Simulation summary

WZrS3Te in P3m1 was studied in PBE+D3(BJ), where its density ρ equals 6.750 g/cm^3, its nearest-neighbor distance averaged over all atoms equals 2.545 Å, its unit-cell edge length a equals 3.315 Å, its length of lattice vector c equals 12.89 Å and its mean bond length between the W site and its 6 nearest neighbours equals 2.445 Å.

Hf2PbBaO6 in P4/mmm was studied in PBEsol, where its unit-cell edge length a equals 4.132 Å, its length of lattice vector c equals 8.259 Å, its density ρ equals 9.392 g/cm^3, its nearest-neighbor distance averaged over all atoms equals 2.231 Å, its shortest bond length from O to its first coordination sphere equals 2.043 Å and its maximum distance from O to its first-shell neighbors equals 2.087 Å.

Within revPBE, BiCe2O2 in I4/mmm is found to have a net magnetization of 0.22 μB/atom.

Within PBEsol, Al2InSb3 in P3m1 is found to have an elastic stiffness constant C13 of 27.77 GPa, an elastic stiffness constant C33 of 94.64 GPa, an elastic stiffness constant C44 of 22.78 GPa, a Poisson's ratio (Hill) of 0.279, a Vickers hardness HV from an empirical formula of 3.897 GPa and a longitudinal wave speed cL in a polycrystal of 4.205 km/s.

Within PBEsol, Ga5AsSb4 in R3m is found to have a unit-cell edge length a of 4.266 Å, a length of lattice vector c of 52.19 Å, a density ρ of 5.516 g/cm^3 and a nearest-neighbor distance averaged over all atoms of 2.586 Å.

β-SbO2 in C2/c (-3% uniaxial strain along [100]) was studied in PBEsol, where its min. optical phonon freq. at Γ (imag. as negative) equals 85.28 cm⁻¹.

Measurements on unstrained Bi2Mg2Ca (P-3m1) find a volume of 29.57 Å³/atom (173 K, diffraction). Within PBEsol, Bi2Mg2Ca in P-3m1 (-0.5% biaxial strain in the (0001) plane) is found to have an average volume per atom of 29.3 A^3/atom.

Within MACE-MPA-0 (machine-learned potential), AlIn2Sb3 in Imm2 (on the lattice of Ga2AlSb3) (remark: without LO-TO splitting) is found to have a highest phonon wavenumber at q = 0 (without LO–TO splitting) of 345 cm⁻¹.